LDA+U gives Cs2MnCl4 [I4/mmm] (remark: not the ground state) a net magnetic moment μ of 0.71 μ_B/atom.
HSE gives In2BPAs2 [Pm] (remark: doubtful: it includes the strain energy of another functional's geometry) an enthalpy of formation of 0.00 eV per atom.
r²SCAN predicts that monoclinic Ag3P11 [Cm, no. 8] has a strong optical absorption onset E_onset at 10 μm⁻¹ of 1.987 eV, an optical reflectance for 589 nm light of 37.81 %, a real part of the complex refractive index at 589 nm of 4.099, an optical extinction coefficient at a wavelength of 589 nm of 0.603, a real part of the complex refractive index at 193 nm of 1.851 and an optical extinction coefficient at a wavelength of 193 nm of 2.167.
GGA-PBEsol predicts that rhombohedral Bi2Sn3Sb6 [R3m, no. 160] has a cell volume per atom of 29.8 Å³/atom.
PET-OMat-S (machine-learned potential) predicts that orthorhombic ordered MgSe0.1S0.1Te0.8 [C222, no. 21] has a cell volume per atom of 32.4 Å³/atom.
GGA-PBEsol gives CsRb2CdF5 [Immm] (-2.25% biaxial strain in the (100) plane, other dimensions held) an electron effective mass of 0.49 m_e.
GGA-PBEsol predicts that orthorhombic Hf4Mn [Ibam, no. 72] (-0.5% equibiaxial strain in (001)) has a first-shell Hf bond distance (max.) of 3.456 Å and a lattice strain Δd/d0 of the (001) planes of 0.568 %.
PET-OMat-S (machine-learned potential) gives rhombohedral LaAlH6 [R-3m, no. 166] an enthalpy of formation of -0.28 eV per atom.
HSE gives tetragonal Ba6MgCu [I4/mmm, no. 139] a computed band gap of 0.00 eV.
HSE gives MgSc2Fe [P4/mmm] (+2% biaxial strain in the (001) plane) a cell volume per atom of 19.7 Å³/atom.
PET-OMat-S (machine-learned potential) predicts that tetragonal MoRh3Pt4 [I4/mmm, no. 139] has a cell volume per atom of 15.0 Å³/atom.
GW (G0W0@PBEsol) gives orthorhombic MgZn5S6 [C222, no. 21] (ε = -3% along [001], all other strain components zero) a strong optical absorption onset E_onset at 10 μm⁻¹ of 4.864 eV, an optical reflectance for 589 nm light of 15.74 %, a real part of the complex refractive index at 589 nm of 2.316, an optical extinction coefficient at a wavelength of 589 nm of 0.000, a real part of the complex refractive index at 193 nm of 3.253 and an optical extinction coefficient at a wavelength of 193 nm of 0.841.
r²SCAN+rVV10 gives tetragonal MoZn [I4/mmm, no. 139] (+1% equibiaxial strain in (100)) an electronic DOS in a window of about ±0.2 eV centered on the Fermi energy of 0.337 states/eV per atom, an elastic strain energy of 2.967 meV per atom and a mean in-plane stress σ∥ (positive = tensile) of 3.189 GPa.
GGA-PBEsol gives VRu3 [Pm-3m] an elastic modulus C44 of 200.4 GPa, an isotropic Poisson ratio (VRH) of 0.287, a longitudinal sound speed in the polycrystalline material of 6.780 km/s, a polycrystalline shear wave velocity of 3.707 km/s and a Debye temperature ΘD from the average sound velocity of 519.9 K.
r²SCAN predicts that ZnCdP8 [P-1] has a computed band gap of 0.22 eV.
PBEsol+DMFT predicts that tetragonal ZrMoSi [I4/mmm, no. 139] has a maximum PM-phase persistent d-shell moment of 0.064 Bohr magnetons, a largest instantaneous d-electron local moment of 1.723 Bohr magnetons and a QP mass enhancement of 1.056.
PET-OMat-S (machine-learned potential) predicts that Fe3Ir4Si [I4/mmm] (remark: not the ground state) has an enthalpy of formation of -0.16 eV per atom.
HSE gives monoclinic Li2HgSnS2Te2 [C2, no. 5] a shortest Li–X distance (X in the first shell) of 2.425 Å and a first-shell Li bond distance (max.) of 2.780 Å.
GGA-PBEsol gives CdIn2O4 [R3m] an elastic modulus C33 of 213.1 GPa, an elastic modulus C44 of 37.31 GPa, an isotropic Poisson ratio (VRH) of 0.359, a longitudinal sound speed in the polycrystalline material of 5.360 km/s, a polycrystalline shear wave velocity of 2.510 km/s and a Debye temperature ΘD from the average sound velocity of 350.3 K.
r²SCAN gives cubic LaTi7O12 [Im-3, no. 204] (lattice fixed to that of LaMn7O12) a net magnetic moment μ of 0.34 μ_B/atom.
r²SCAN gives tetragonal TaMn2Ga [P4/mmm, no. 123] an enthalpy of formation of -0.12 eV per atom.
r²SCAN predicts that trigonal Ba2PbS3 [P-3m1, no. 164] has a shear modulus (VRH average) of 26.29 GPa, an E_VRH of 66.85 GPa, an elastic modulus C11 of 81.45 GPa, an elastic modulus C12 of 27.47 GPa and an elastic modulus C13 of 37.15 GPa.
SCAN predicts that trigonal TeAsI [P3m1, no. 156] has a computed band gap of 1.13 eV.
DFT-LDA predicts that monoclinic Mn6S3SeTe2 [Cm, no. 8] (lattice fixed to that of Zn6S3SeTe2) (remark: doubtful: the cells may differ in a second way, such as a distortion that only some of them made, so their differences needn't come from the stated change) has a net magnetic moment μ of 2.05 μ_B/atom.
GGA-PBEsol predicts that wurtzite indium antimonide has a wavenumber of the lowest-lying optical phonon at the Brillouin zone centre (negative if imaginary) of 26.65 cm-1.
GGA-PBEsol gives La8P2Te4SeS [C2/m] a Debye temperature ΘD from the average sound velocity of 257.5 K.
GGA-PBEsol predicts that hexagonal MnAl2Si [P6_3/mmc, no. 194] has an electronic DOS in a window of about ±0.2 eV centered on the Fermi energy of 0.435 states/eV per atom.
HSE predicts that monoclinic Sr2WTiO6 [C2/m, no. 12] (remark: without LO-TO splitting) has a highest optical phonon frequency at Γ of 787 cm-1.
r²SCAN predicts that monoclinic TiNb2NiSi4 [Pm, no. 6] has an electronic DOS in a window of about ±0.2 eV centered on the Fermi energy of 0.360 states/eV per atom.
mBEEF gives Ta2Fe3Ni4 [C2/m] (remark: doubtful: it includes the strain energy of another functional's geometry) an enthalpy of formation of -0.14 eV per atom.
GW (G0W0@HSE06) gives Cs2Hg2Br2I3Cl [Pm] (+1.6% uniaxial strain along [001], other dimensions held) (remark: doubtful: the cell may not be fully relaxed) a computed band gap of 4.29 eV.
optB88-vdW gives rhombohedral Sb2Se2Te [R-3m, no. 166] (2 GPa) a cell volume per atom of 28.2 Å³/atom. Experimentally, Sb2Se2Te (R3m) at ambient pressure has a volume of 28.79 Å³/atom (diffraction).